Computed values

Rb2AcYTe4 (space group P2/m) by HSE => computed band gap 2.3 eV
Ni6Te3Se (space group R3), on the lattice of Pd6Te3Se by GGA-PBEsol => computed band gap 0.0 eV
WGe2 (space group I4/mmm, no. 139), -0.75% uniaxial strain along [100] by HSE => computed band gap 0.0 eV
RbCdBiBr3Cl3 (space group P1, no. 1) by HSE => computed band gap 4.6 eV
WO3 (space group Im-3, no. 204) by HISS (remark: doubtful) => computed band gap 2.4 eV; vs experimental value: WO3 (P21/c): band gap 2.72 eV
Zr2CdC (space group P6_3/mmc, no. 194) by r²SCAN => computed band gap 0.0 eV
MgHfPd2 (space group Fm-3m, no. 225), +3% biaxial strain in the (111) plane, other dimensions held by HSE => computed band gap 0.0 eV
ZrAuAl (space group P63mc), on the lattice of ZrAuGa by HSE => computed band gap 0.0 eV
Ba2MgS3 (space group P-3m1, no. 164) by vdW-DF-C09 => computed band gap 2.0 eV
LiBa4CuC2O10 (space group I-42m) by HSE => computed band gap 2.8 eV
Ba4N2HI (space group R-3m, no. 166) by r2SCANh => computed band gap 2.0 eV
RbH (space group P6_3/mmc, no. 194) by HSE => computed band gap 3.8 eV; vs experimental value: RbH (Fm-3m): optical gap 4.91 eV (at an unstated temperature, by optical transmission)
SrHgSn (space group P63mc), +1% uniaxial strain along [0001] by HSE => computed band gap 0.0 eV
Mg2La3Ga (space group Cmmm, no. 65) by HISS => computed band gap 0.0 eV
Pt, -0.5% biaxial strain in the (110) plane by r²SCAN => computed band gap 0.0 eV; vs experimental value: unstrained Pt (Fm-3m): band gap 0 eV (a metal, no gap)
CaF2 (space group Pnnm, no. 58) by B3PW91 => computed band gap 9.3 eV; vs experimental value: CaF2 (Fm-3m): band gap 12.0 eV (298 K)
InGaAl4N3P3 (space group Cm, no. 8), +3% uniaxial strain along [100] by HSE => computed band gap 0.8 eV
Cs4TeSeS4 (space group Cm, no. 8) by SCAN+rVV10 => computed band gap 1.4 eV
AgNi2AlO4 (space group I-42m, no. 121), +2.4% biaxial strain in the (110) plane, other dimensions held by GGA-PBEsol => computed band gap 0.0 eV
CaLaNO (space group R3m, no. 160) by LDA => computed band gap 1.7 eV
BaMg2Ge2 (space group I4/mmm, no. 139), on the lattice of BaMg2Au2 by HSE03+SOC => computed band gap 0.0 eV
Zn6S2Se3Te (space group P3m1, no. 156) by HSE => computed band gap 1.3 eV
RuCuAl2 (space group R3m, no. 160), on the lattice of AgCuAl2 by HSE => computed band gap 0.0 eV
FeGa3 (space group P4_2/mnm, no. 136) by HSE => computed band gap 1.0 eV
CuZn2BS4 (space group I-4, no. 82) by HSEsol => computed band gap 3.1 eV
SrYAg2 (space group P4/mmm), on the lattice of SrCaAg2 by HSEsol => computed band gap 0.0 eV
FeV (space group Pm-3m), -3% biaxial strain in the (001) plane, other dimensions held by GGA-PBEsol => computed band gap 0.0 eV
MgCdGe2P4 (space group I-4, no. 82) by HSE => computed band gap 2.2 eV
RbTlPdF3Br (space group Pm, no. 6) by r2SCAN0 => computed band gap 4.0 eV
Na2LiN9 (space group C2/m, no. 12) by r²SCAN => computed band gap 4.4 eV
HfGeSi2O8 (space group Immm) by DD-PBE0 => computed band gap 5.3 eV
HgSnBiSb (space group I2_12_12_1, no. 24) by AM05 => computed band gap 0.0 eV